Task: estimate the r²SCAN result for AlW₃V₃ (P1̄).
Answer: plasma frequency 2.55 eV, rms Fermi velocity 2.11 ×10⁵ m/s, resistivity times mean free path 17.5 ×10⁻¹⁶ Ω m², lowest plasma frequency 2.29 eV, highest plasma frequency 2.81 eV and resistivity times mean free path along best axis 14.9 ×10⁻¹⁶ Ω m²

Q: What does r²SCAN+U give for VAlNa₂F₇ (Imma)?
A: The electron mass (along b) is 0.59 m_e, the electron mass (along c) is 0.60 m_e and the electron mass (along a) is 0.61 m_e.

Q: What does r²SCAN shifted to the HSE06 gap give for WLuO₄Cl (C2/m)?
A: The refractive index at 589 nm (along b) is 1.90, the refractive index at 589 nm (at 11° from c) is 1.98 and the refractive index at 589 nm (at 29° from a) is 1.99.

Q: What does r²SCAN give for AgTi₅ (Cmmm)?
A: The field gradient Vzz (Ag) is 2.57 ×10²¹ V/m² and the field gradient's asymmetry (Ag) is 0.23.

Q: What does r²SCAN give for PbS (Pm-3m) (remark: metallic, and in good metals electrons carry most of the heat)?
A: The bulk over shear modulus is 3.58, the longitudinal sound speed is 3.21 km/s, the transverse sound speed is 1.45 km/s, the mean sound speed is 1.63 km/s, the Debye temperature is 169 K and the minimum lattice thermal conductivity is 0.41 W/(m K).
Experiment gives PbS (Fm-3m) a longitudinal speed of sound of 3.649 km/s (295 K, Voigt-Reuss-Hill average of measured elastic constants), a transverse speed of sound of 1900 m/s (300 K, ultrasonic pulse-echo), a mean speed of sound of 2.128 km/s and a Debye temperature of 228 K.

Q: What does r²SCAN give for CaLa2Si6 (P6/mmm)?
A: The volume is 21.3 Å³ per atom.

Q: What does r²SCAN shifted to the HSE06 gap give for BiEuO₂I (P2₁/m)?
A: The refractive index at long wavelengths is 2.31, the electronic permittivity is 5.31, the refractive index at 589 nm is 2.28, the birefringence at long wavelengths is 0.111, the birefringence at 589 nm is 0.117 and the onset of direct absorption at 1 per μm is 1.68 eV.

Q: What does r²SCAN give for Cu₂IrY₆ (Immm)?
A: The states at the Fermi level is 0.83 per eV per atom.

Q: What does r²SCAN+rVV10 give for I3Cl (Cmc21)?
A: The distance to the next valence band is 0.39 eV.

Q: What does r²SCAN give for NbAc₂NaO₆ (P2₁/c)?
A: The electrons per atom (filled shells, Ac 6d) is 1.1, the band centre from the valence band top (filled shells, Ac 6d) is -2.17 eV, the electrons per atom (filled shells, Ac 5f) is 0.4, the band centre from the valence band top (filled shells, Ac 5f) is -1.56 eV, the electrons per atom (filled shells, Nb 4d) is 2.5 and the band centre from the valence band top (filled shells, Nb 4d) is -3.12 eV.

Q: What does r²SCAN give for Hf₃Sc₄O₁₂ (P1)?
A: The nearest neighbours (Hf–O) is 2.03 Å and the nearest neighbours (Sc–O) is 2.05 Å.

Task: estimate the r²SCAN+U result for Ti₃Fe₉O₁₆ (P1̄).
Answer: formation energy -2.10 eV per atom

Task: estimate the r²SCAN+rVV10 result for AuICl₄ (C2/c).
Answer: calculated least direct gap 0.96 eV and calculated band gap with spin-orbit coupling 0.86 eV

Task: estimate the HSE result for AcMoP₂O₈ (P3̄).
Answer: calculated band gap 3.97 eV

Q: What does r²SCAN give for NiBiSe (P2₁3)?
A: The plasma frequency is 2.75 eV, the rms Fermi velocity is 3.29 ×10⁵ m/s and the resistivity times mean free path is 23.8 ×10⁻¹⁶ Ω m².

Task: estimate the r²SCAN result for BaLa3Ru (Pmmm).
Answer: elastic constant (C44) 11.1 GPa, elastic constant (C55) 7.4 GPa and elastic constant (C66) 14.3 GPa

Q: What does r²SCAN give for PaZrCo2 (Amm2)?
A: The electrons per atom (filled shells, Co 3d) is 7.8 and the band centre from the Fermi level (filled shells, Co 3d) is -2.03 eV.

Task: estimate the r²SCAN result for Pd₃CaP (P4/nmm).
Answer: electrons per atom (filled shells, Pd 4d) 9.4, band centre from the Fermi level (filled shells, Pd 4d) -3.10 eV, electrons per atom (filled shells, P 3p) 3.8 and band centre from the Fermi level (filled shells, P 3p) -4.30 eV

Task: estimate the r²SCAN with spin–orbit coupling result for K3BiCd2O6 (C2/m).
Answer: valence spin splitting 0.00 meV, valence spin splitting coefficient α 0.00 eV Å, conduction spin splitting 0.00 meV and conduction spin splitting coefficient α 0.00 eV Å

Q: What does r²SCAN give for Mo₃InLiK₂O₁₂ (P2₁)?
A: The bulk modulus is 39 GPa.

Q: What does HSE give for AuLaSrTe₂Se (Cmcm)?
A: The calculated band gap is 1.50 eV.

Task: estimate the r²SCAN result for epsilon-Fe2N-type W₂C.
Answer: elastic constant (C11) 557 GPa, elastic constant (C12) 212 GPa, elastic constant (C13) 279 GPa, elastic constant (C33) 538 GPa, elastic constant (C44) 207 GPa and elastic constant (C15) -7.7 GPa

Task: estimate the r²SCAN+rVV10 result for Cs4(SH)2Se (I4/mmm).
Answer: quadrupole coupling size (S) 29.8 MHz and highest NQR line (S) 14.9 MHz

Q: What does r²SCAN give for AlMnZr₂ (P4/mmm)?
A: The mean spins with what they induce (Mn) is 2.84 μB.